Computed values

Calculations on Al2ZnTi [I4/mmm] with DFT (PBEsol) yield an elastic stiffness constant C13 of 58.68 GPa, an elastic stiffness constant C33 of 198.9 GPa, an elastic stiffness constant C44 of 74.15 GPa, a Drude plasma energy ħω_p averaged over directions of 4.831 eV, a ħω_p,ab of 4.858 eV and a free-carrier plasma energy in the c direction of 4.777 eV.

In experiments on BaCu4As2 (R-3m), the volume is 18.09 Å³/atom (diffraction). Calculations on BaCu4As2 [Cmmm] with PET-OMAD-S (machine-learned potential) yield a cell volume per atom of 17.9 A^3/atom.

With r2SCAN meta-GGA, we obtain for Zn2CdMgBa2Se6 [C2/m] (biaxial ε_∥ = +1.6%, (010) plane) a cell volume per atom of 26.6 A^3/atom.

Calculations on BaCaBiAsO6 [R3] with SOGGA11 yield a harmonic mean of the directional hole effective masses of 1.334 m_e.

With DFT (PBEsol), we obtain for In4NiIr [P4/mmm] a min. optical phonon freq. at Γ (imag. as negative) of 85.98 cm^-1.

Calculations on Ta2Se [P4/nmm] (under uniaxial strain of +0.8% in the [100] direction) with r2SCAN meta-GGA yield a D(E) averaged from about 0.2 eV below to about 0.2 eV above E_F of 0.591 states/eV per atom.

Calculations on Ca3PN3 [P4/mmm] with HSEsol (remark: without LO-TO splitting) yield a top zone-centre optical mode of 1144 cm^-1.

Calculations on CaBa2S3 [Immm] (in the Ba2SrS3 lattice) with HSEsol yield a calculated band gap of 3.09 eV.

Calculations on Ru2WTa2 [I4mm] with r2SCAN meta-GGA yield a ρ_0 × λ (∥ c) of 8.878 10⁻¹⁶ Ω m².

Calculations on Al2S2Se [Imm2] with PET-OMAD-S+D3(BJ) (machine-learned potential) yield a cell volume per atom of 21.1 A^3/atom.

Calculations on ScRbTe2 [P63/mmc] (biaxial ε_∥ = +0.8%, (0001) plane) with EV93 yield an average high-frequency dielectric constant of 7.178 and a n_∞ (orientational average) of 2.679.

Calculations on brownmillerite Al2Ca2O5 with r2SCAN meta-GGA yield a min. optical phonon freq. at Γ (imag. as negative) of 161.1 cm^-1, an average high-frequency dielectric constant of 3.209 and a n_∞ (orientational average) of 1.792.

Calculations on SiBr4 [I-42m] (at 2 GPa) with r2SCAN+D3(BJ) yield a min. optical phonon freq. at Γ (imag. as negative) of 62.75 cm^-1.

With DFT-LDA, we obtain for NiIrSr2 [R3m] a D(E) averaged from about 0.2 eV below to about 0.2 eV above E_F of 1.313 states/eV per atom and a mean Fermi velocity ⟨v_F⟩ of 2.066 10⁵ m/s.

With BEEF-vdW, we obtain for Cu3Au-type Cu3Pd (remark: doubtful: it includes the strain energy of another functional's geometry) a ΔE relative to I4/mmm of -8.50 meV/atom.

With PET-OMAD-S (machine-learned potential), we obtain for HfTa2Nb2 [C2/m] a cell volume per atom of 18.3 A^3/atom.

With DFT (PBEsol), we obtain for Lu2GeMoO8 [I-4] (in the La2GeMoO8 lattice) a calculated direct band gap of 2.215 eV.

Calculations on AlCdSbSe [R3m] with optB88-vdW yield a formation enthalpy of -0.49 eV per atom.

Calculations on Al6PAs5 [C222] with DD-r2SCANH yield a calculated direct band gap of 2.280 eV.

Calculations on NaYIn2Cl6 [R3] with r2SCAN meta-GGA (remark: doubtful) yield a harmonic mean of the directional hole effective masses of 2.076 m_e.

Calculations on Rb3Cl2Br [P-3m1] with DFT (PBEsol) yield a cell volume per atom of 36.6 A^3/atom.

With HSE06 hybrid DFT, we obtain for BiNbBaO6 [P312] a formation enthalpy of -2.09 eV per atom.

Calculations on ZnInTlSiTe4 [I222] (under uniaxial strain of +0.5% in the [100] direction) with HSE06 hybrid DFT (remark: without LO-TO splitting) yield a top zone-centre optical mode of 357 cm^-1.

With DFT (PBEsol), we obtain for LaFrS2 [P63/mmc] (remark: without LO-TO splitting) a top zone-centre optical mode of 260 cm^-1.

With DD-RSH-CAM, we obtain for Li2BaSnO4 [I-42m] a calculated band gap of 6.16 eV.

Calculations on Ru2Ni2SrBaGe4 [C222] with MACE-MPA-0 (machine-learned potential) yield a min. optical phonon freq. at Γ (imag. as negative) of 65.11 cm^-1.

Calculations on Au5Sc [F-43m] with HSEsol yield a cell volume per atom of 18.2 A^3/atom.

Calculations on PdRhAs [P4/nmm] with DFT (PBEsol) yield a D(E) averaged from about 0.2 eV below to about 0.2 eV above E_F of 0.144 states/eV per atom, a Drude plasma energy ħω_p averaged over directions of 3.085 eV, a ħω_p,ab of 3.257 eV, a free-carrier plasma energy in the c direction of 2.709 eV, a direction-averaged ρλ of 33.40 10⁻¹⁶ Ω m² and a basal-plane resistivity scaling figure of merit (ρ_0λ) of 29.94 10⁻¹⁶ Ω m².

Calculations on AuSr2 [Fm-3m] with MS2 yield a D(E) averaged from about 0.2 eV below to about 0.2 eV above E_F of 1.050 states/eV per atom and a mean Fermi velocity ⟨v_F⟩ of 3.586 10⁵ m/s.

With DFT (PBEsol), we obtain for PbCaSe2 [R-3m] (remark: without LO-TO splitting) a top zone-centre optical mode of 197 cm^-1.

With r2SCAN+rVV10, we obtain for W4Te5Se3 [Cm] an average distance from Se to its 3 nearest neighbors of 2.542 angstrom and an average distance from Te to its 3 nearest neighbors of 2.718 angstrom.

Calculations on GaInPAs [P3m1] with PET-OMAD-S (machine-learned potential) yield a cell volume per atom of 24.1 A^3/atom.